crystal	symmetry	case	theory	remark	result	experiment
HfNb5N6	P-6m2	-	DFT (r2SCAN)	-	resistivity from phonons at 300 K (in the basal plane) 27.12 μΩ cm; resistivity from phonons at 300 K (along c) 46.57 μΩ cm; electron-phonon coupling constant λ 0.241; electrons' mean free path at 300 K 10.59 nm	-
YScCTe	P-6m2	on the lattice of YScCSe	DFT (r2SCAN)	-	resistivity from phonons at 300 K (in the basal plane) 28.52 μΩ cm; electron-phonon coupling constant λ 0.168; electrons' mean free path at 300 K 14.19 nm	-
Zr2Nb2Zn	No. 139	-	DFT-PBEsol	-	resistivity from phonons at 300 K (in the basal plane) 31.84 μΩ cm; resistivity from phonons at 300 K (along c) 96.18 μΩ cm; electron-phonon coupling constant λ 0.848; electrons' mean free path at 300 K 2.472 nm	-
YRh2B2C	I4/mmm	-	DFT-PBEsol	-	resistivity from phonons at 300 K (in the basal plane) 16.28 μΩ cm; resistivity from phonons at 300 K (along c) 18.04 μΩ cm; electron-phonon coupling constant λ 0.362; electrons' mean free path at 300 K 8.546 nm	-
CdAg6Al	P4/mmm	-	DFT (r2SCAN)	-	resistivity from phonons at 300 K (in the basal plane) 6.154 μΩ cm; resistivity from phonons at 300 K (along c) 5.303 μΩ cm; electron-phonon coupling constant λ 0.313; electrons' mean free path at 300 K 17.74 nm	-
SrAuPtSi2	No. 119	constrained to the SrAuCuSi2 lattice	DFT (r2SCAN)	-	resistivity from phonons at 300 K (in the basal plane) 33.59 μΩ cm; resistivity from phonons at 300 K (along c) 22.85 μΩ cm; electron-phonon coupling constant λ 0.679; electrons' mean free path at 300 K 5.248 nm	-
Y3PtAl3Si2	No. 189	-	DFT (r2SCAN)	-	resistivity from phonons at 300 K (in the basal plane) 56.69 μΩ cm; resistivity from phonons at 300 K (along c) 77.77 μΩ cm; electron-phonon coupling constant λ 0.683; electrons' mean free path at 300 K 4.717 nm	-
PdRh3	No. 123	-	DFT-PBEsol	-	resistivity from phonons at 300 K (in the basal plane) 7.403 μΩ cm; resistivity from phonons at 300 K (along c) 8.867 μΩ cm; electron-phonon coupling constant λ 0.348; electrons' mean free path at 300 K 6.499 nm	-
Ta3Nb2Rh	No. 123	-	DFT (r2SCAN)	-	resistivity from phonons at 300 K (in the basal plane) 17.30 μΩ cm; resistivity from phonons at 300 K (along c) 38.64 μΩ cm; electron-phonon coupling constant λ 0.691; electrons' mean free path at 300 K 4.962 nm	-
Ta3W2Ru	P4/mmm	-	DFT (r2SCAN)	-	resistivity from phonons at 300 K (in the basal plane) 9.651 μΩ cm; resistivity from phonons at 300 K (along c) 12.91 μΩ cm; electron-phonon coupling constant λ 0.269; electrons' mean free path at 300 K 13.36 nm	-
SrRhAl4Si2	No. 123	-	DFT (r2SCAN)	-	resistivity from phonons at 300 K (in the basal plane) 23.32 μΩ cm; resistivity from phonons at 300 K (along c) 37.90 μΩ cm; electron-phonon coupling constant λ 0.308; electrons' mean free path at 300 K 11.51 nm	-
ZrPtGe	No. 186	-	DFT (r2SCAN)	doubtful	resistivity from phonons at 300 K (in the basal plane) 50.29 μΩ cm; resistivity from phonons at 300 K (along c) 139.4 μΩ cm; electron-phonon coupling constant λ 0.437; electrons' mean free path at 300 K 32.68 nm	ZrPtGe (Pnma): resistivity = 431 μΩ cm (polycrystal, 300 K, four-probe)